First-principles data

## monoclinic Ag<sub>2</sub>B<sub>2</sub>S<sub>3</sub>Se (C2), ordered C2 structure with 54% unlike-atom pairs
HSE results
remark: doubtful: a label or description may not fit the structure that was computed
calculated electronic band gap: 2.8 eV

## ScCuAl4Ge2 (R-3m), +2.4% shear strain between [0001] and [11-20]
HISS results
density of states within about 0.2 eV of the Fermi energy: 0.140 states/eV per atom
ΔE vs. the undeformed cell: 2.088 meV atom⁻¹
shear stress component: 1.562 GPa

## rhombohedral Rh<sub>3</sub>Tl<sub>4</sub> (R-3m)
PET-OMat-S (machine-learned potential) results
remark: without LO-TO splitting
highest Γ-point phonon frequency: 135 cm⁻¹

## orthorhombic CH<sub>3</sub>SiNO (Pnma), +2% (001) biaxial strain, out-of-plane dimension fixed
r²SCAN results
calculated electronic band gap: 6.3 eV

## rhombohedral YGaCl<sub>6</sub> (R-3)
GGA-PBEsol results
Debye temperature Θ<sub>D</sub> from the average sound velocity: 277.9 K

## trigonal BaGe<sub>2</sub> (P-3m1), at the lattice parameters of BaSi<sub>2</sub>
PBEsol+D3(BJ) results
density of states within about 0.2 eV of the Fermi energy: 0.185 states/eV per atom
average v<sub>F</sub>: 5.501 10⁵ m/s

## In2O3 (Cmc21), +3% biaxial strain in the (001) plane
HSE results
calculated electronic band gap: 2.5 eV
expt.: unstrained In2O3 (Ia-3): band gap = 2.8 eV (indirect)

## rhombohedral IrNiSi<sub>4</sub> (R-3m), +0.8% uniaxial strain parallel to [0001]
r²SCAN results
atomic volume: 14 Å³/atom

## rhombohedral In<sub>2</sub>Ga<sub>5</sub>As<sub>6</sub>Sb (R3m)
MS0 results
remark: doubtful: it includes the strain energy of another functional's geometry
E<sub>form</sub>: -0.3 eV/atom

## orthorhombic tridymite (SiO<sub>2</sub>) (C222<sub>1</sub>)
WC results
atomic volume: 14 Å³/atom
expt.: volume = 15.08 Å³/atom (diffraction)

## cubic CrMn<sub>2</sub>Co (Fm-3m), +0.8% isotropic strain within the (110) plane
r²SCAN results
total magnetic moment per atom: 2.8 μB/atom

## Cu7Cd (Fm-3m)
GFN1-xTB (tight binding) results
atomic volume: 15 Å³/atom

## Ti2AuAg (Pmm2)
EAM (force field) results
frequency of the lowest Γ-point optical mode (negative values denote imaginary frequencies): 56.60 cm⁻¹

## orthorhombic IrCuC<sub>4</sub> (Cmmm), at the lattice parameters of IrCuO<sub>4</sub>
N12 results
density of states within about 0.2 eV of the Fermi energy: 0.404 states/eV per atom

## tetragonal Ta<sub>2</sub>Nb<sub>5</sub> (I4/mmm), +1% isotropic strain within the (001) plane
r²SCAN results
atomic volume: 18 Å³/atom

## hexagonal YCo<sub>3</sub>Ni<sub>2</sub> (P6/mmm), parallel (FM) spin order
PBEsol+SOC results
density of states within about 0.2 eV of the Fermi energy: 1.244 states/eV per atom
largest on-site spin moment: 1.428 Bohr magnetons
highest atom-resolved orbital moment m<sub>L</sub> in absolute value: 0.089 Bohr magnetons

## hexagonal HfRuGe (P-6m2)
PET-OMAD-S (machine-learned potential) results
frequency of the lowest Γ-point optical mode (negative values denote imaginary frequencies): 90.79 cm⁻¹

## tetragonal W<sub>8</sub>Pt (I4/mmm)
r2SCAN+rVV10 results
atomic volume: 16 Å³/atom

## orthorhombic Al<sub>3</sub>BAs<sub>3</sub>Sb (Amm2), uniaxially strained by -3% along [001], zero transverse strain
HSE results
calculated electronic band gap: 1.4 eV

## orthorhombic V<sub>6</sub>MoMn (Cmmm)
OFR2 results
density of states within about 0.2 eV of the Fermi energy: 1.129 states/eV per atom

## monoclinic K<sub>2</sub>PdHg<sub>2</sub>Cl<sub>8</sub> (C2/m)
r2SCAN+rVV10 results
remark: doubtful
electron effective mass m*: 1.65 m_e

## monoclinic InScGe<sub>2</sub>O<sub>7</sub> (C2), at the lattice parameters of YScGe<sub>2</sub>O<sub>7</sub>
HSE results
electron effective mass m*: 0.38 m_e

## VSi4C5 (R3m)
MACE-MPA-0 (machine-learned potential) results
Voigt–Reuss–Hill shear modulus: 112.2 GPa
modulus of elasticity (Hill average): 283.6 GPa
C<sub>11</sub>: 380.7 GPa
C<sub>12</sub>: 123.4 GPa
C<sub>13</sub>: 98.17 GPa
C<sub>33</sub>: 403.1 GPa

## monoclinic HfPt<sub>2</sub>SSe<sub>5</sub> (Cm)
PET-OMAD-S+D3(BJ) (machine-learned potential) results
remark: doubtful: it relaxed to a cell whose proportions differ from the given one's by over 8%
E<sub>form</sub>: -0.7 eV/atom